First-principles data

AgAlCl5 (C2/m) by r2SCAN+rVV10 => largest atomic moment 0.38 μB, magnetisation 0.00 T, lead of parallel spins over the best other order -3 meV per magnetic atom
gadolinium rhodium boride (GdRh3B2) (P6/mmm) by r2SCAN => net moment 1.2 μB/atom; vs experimental value: saturation moment per atom 1.283 μB
scheelite-type RuKO4 by r2SCAN+rVV10 => density 3.49 g/cm³, energy above competing phases -6 meV/atom, cohesive energy 4.41 eV/atom; vs experimental value: density 3.32 g/cm³
Ag2MnSnS4 (Pmn21) by r2SCAN => calculated band gap 0.9 eV; vs experimental value: Ag2MnSnS4 (monoclinic): band gap 2.0 eV
manganese titanium oxide (MnTi3O6) (P1) by r2SCAN+U => density 4.52 g/cm³, energy above competing phases 17 meV/atom
strontium cadmium hafnium oxide (SrCdHf2O6) (Pmc21) by r2SCAN => density 8.32 g/cm³, energy above competing phases 26 meV/atom, cohesive energy 6.45 eV/atom
BiIn2Te2 (R-3m) by r2SCAN+rVV10 => shear modulus 13 GPa, Young's modulus 34 GPa
copper sulfide (CuS) (R-3m) by r2SCAN => energy of formation -0.2 eV/atom; vs experimental value: CuS (hexagonal, P63/mmc): formation enthalpy -53 kJ/mol
lithium tantalum oxide (Li3TaO4) (P2/c) by r2SCAN => energy to give off solid Li2O 0.99 eV per formula unit
Sr2As2O2Se3 (C2/c) by r2SCAN => calculated band gap 1.9 eV
La3Au4 intermetallic (R-3) by r2SCAN => density 11.11 g/cm³, energy above competing phases -10 meV/atom, cohesive energy 4.54 eV/atom, states at Fermi level 0.72 per eV per atom
LuAgPb intermetallic (P-62m) by r2SCAN => volume 24 Å³/atom
zinc tin antimonide (ZnSnSb2) (I-42d) by PBE => net moment 0.0 μB/atom
RbPaF6 (P-31c) by HSE06 => calculated least direct gap 6.90 eV
B1 LaTe by r2SCAN+rVV10 => volume 34 Å³/atom; vs experimental value: volume 33.32 Å³/atom (diffraction)
titanium vanadium fluoride (TiVF6) (Fm-3m) by HSE06 => calculated band gap 1.3 eV